{"formula": "monoclinic Si₄Sn", "sg": "C2/m, monoclinic", "xc": "PBEsol", "polycrystalline shear wave velocity [km/s]": 3.812, "Debye temperature from elastic constants [K]": 446.1}
{"formula": "wurtzite carborundum", "case": "initial structure: wurtzite", "xc": "r²SCAN", "polycrystalline shear wave velocity [km/s]": 7.925, "Debye temperature from elastic constants [K]": 1191, "experimental value": "SiC (3C, F-43m): Debye temperature 1200 K (300 K); SiC (phase not stated): transverse speed of sound 7640 m/s (ceramic, density 3.1 g/cm3, acoustic microscopy pulse echo)"}
{"formula": "hexagonal gallium(III) nitride", "sg": "P6₃/mmc, hexagonal", "xc": "AM05", "polycrystalline shear wave velocity [km/s]": 3.795, "Debye temperature from elastic constants [K]": 561.6, "experimental value": "GaN (P63mc): transverse speed of sound 4.444 km/s (single crystal, average of measured single-crystal elastic constants); GaN (wurtzite, P63mc): Debye temperature 600 K"}
{"formula": "3C-elemental silver", "xc": "PBEsol", "polycrystalline shear wave velocity [km/s]": 1.830, "Debye temperature from elastic constants [K]": 240.4, "experimental value": "transverse speed of sound 1660 m/s, Debye temperature 212 K (from elastic constants)"}
{"formula": "monoclinic zirconium orthogermanate", "sg": "P2₁/c, monoclinic", "xc": "PBE", "polycrystalline shear wave velocity [km/s]": 4.225, "Debye temperature from elastic constants [K]": 623.8}
{"formula": "monoclinic AsGa₄P₂Sb", "sg": "Cm, monoclinic", "xc": "r²SCAN", "polycrystalline shear wave velocity [km/s]": 3.117, "Debye temperature from elastic constants [K]": 362.1}
{"formula": "hexagonal tantalum disilicide", "xc": "r²SCAN", "polycrystalline shear wave velocity [km/s]": 4.151, "Debye temperature from elastic constants [K]": 559.8, "experimental value": "Debye temperature 465 K (calorimetric, low-temperature specific heat)"}
{"formula": "orthorhombic AlTh", "sg": "Cmcm, orthorhombic", "xc": "r²SCAN", "polycrystalline shear wave velocity [km/s]": 2.231, "Debye temperature from elastic constants [K]": 246.7}